According to MACE-MPA-0 (machine-learned potential), Sc6TiV3Ag2 (space group No. 107) (remark: not the ground state) has a formation enthalpy of 0.09 eV per atom.
According to HSE, TiAu4 (space group C2/m) has a formation enthalpy of -0.22 eV per atom.
According to HSEsol, CaCoNiGe2 (space group No. 119) ((001) in-plane biaxial strain of -1%) has a D(E) averaged from about 0.2 eV below to about 0.2 eV above EF of 0.358 states/eV per atom, a spin polarization near EF of 12.79 % and a highest spin moment of any atom of 1.526 μ_B.
At the HSE level, CuZrP2 (space group P4/nmm) (at 6 GPa) shows a volume of 14.4 Å³/atom.
At the EAM (force field) level, Ag7Cu (space group No. 225) (remark: without LO-TO splitting) shows a highest phonon wavenumber at q = 0 (without LO–TO splitting) of 189 cm^-1.
At the r²SCAN level, CuNi (space group No. 51) shows a volume of 10.9 Å³/atom.
According to PET-OMat-S (machine-learned potential), Zr5GaGe2 (space group No. 140) has a volume of 19.8 Å³/atom.
According to EAM (force field), Co2Cu (space group No. 164) has a G_Hill of 60.89 GPa, a VRH-averaged elastic modulus E of 161.0 GPa, a single-crystal elastic constant C11 of 261.6 GPa, a single-crystal elastic constant C12 of 111.3 GPa, a single-crystal elastic constant C13 of 84.08 GPa and a single-crystal elastic constant C33 of 276.7 GPa.
According to GGA-PBEsol, AgGaGeSe4 (space group No. 82) has a conduction-band effective mass of 0.12 mₑ.
At the WC level, Li3MoO3Br3 (space group R3) (remark: doubtful) shows a direction-averaged hole mass mh (harmonic mean) of 0.736 mₑ.
According to GGA-PBEsol, SnGe4Te5 (space group Cm) (-1% uniaxial strain along [100]) (remark: doubtful: the gap is so narrow that the bands may be inverted) has a direction-averaged hole mass mh (harmonic mean) of 0.084 mₑ.
At the r²SCAN+rVV10 level, MnZnF4 (space group No. 2) (remark: not the ground state) shows a highest spin moment of any atom of 4.395 μ_B.
At the GLLB-SC level, urea (CH4N2O) (space group P-421m) (at 1 GPa) shows a calculated minimum direct band gap of 8.790 eV. When CH4N2O (P-421m) at ambient pressure is measured, the optical gap is 6.18 eV (optical data).
According to GGA-PBEsol, Au2Sn (space group No. 225) has a D(E) averaged from about 0.2 eV below to about 0.2 eV above EF of 0.363 states/eV per atom, an average electron speed at the Fermi level of 11.99 10⁵ m/s, a single-crystal elastic constant C11 of 95.57 GPa, a single-crystal elastic constant C12 of 100.2 GPa and a single-crystal elastic constant C44 of 1.05 GPa.
According to HSE, RuPt2AgAl4 (space group No. 47) has a volume of 14.4 Å³/atom.
According to r²SCAN, Ca2CoPt3 (space group No. 12) has a volume of 18.0 Å³/atom.
At the r²SCAN level, Cs2CAs2 (space group No. 139) (remark: doubtful) shows a conduction-band effective mass of 0.96 mₑ.
According to v2-sregTM, NiAg4Al5 (space group No. 156) ((0001) in-plane biaxial strain of -1%) has a D(E) averaged from about 0.2 eV below to about 0.2 eV above EF of 0.371 states/eV per atom.
At the optB88-vdW level, ordered Cd0.25Zn0.75Se (space group No. 121) shows a calculated band-gap energy of 0.94 eV. When Cd0.25Zn0.75Se (alloy, F-43m) is measured, the band gap is 2.46 eV (film, 15 K, photoluminescence).
According to PBEsol+SOC, Nb2MoCo (space group No. 123) has a D(E) averaged from about 0.2 eV below to about 0.2 eV above EF of 0.904 states/eV per atom, a highest spin moment of any atom of 0.868 μ_B and a largest magnitude of the atomic orbital moment μL of 0.062 μ_B.
According to GGA-PBEsol, V3Al (space group No. 194) has a volume of 13.6 Å³/atom.
According to HSE, TaMn2In (space group No. 123) has a D(E) averaged from about 0.2 eV below to about 0.2 eV above EF of 0.249 states/eV per atom, a spin polarization near EF of -30.72 % and a highest spin moment of any atom of 3.523 μ_B.
At the GGA-PBEsol level, Fe2TeS6 (space group No. 136) (at a pressure of 10 GPa) shows a volume of 16.3 Å³/atom.
According to MACE-MPA-0 (machine-learned potential), SrPd2Si2 (space group No. 129) has a bulk modulus B of 89 GPa.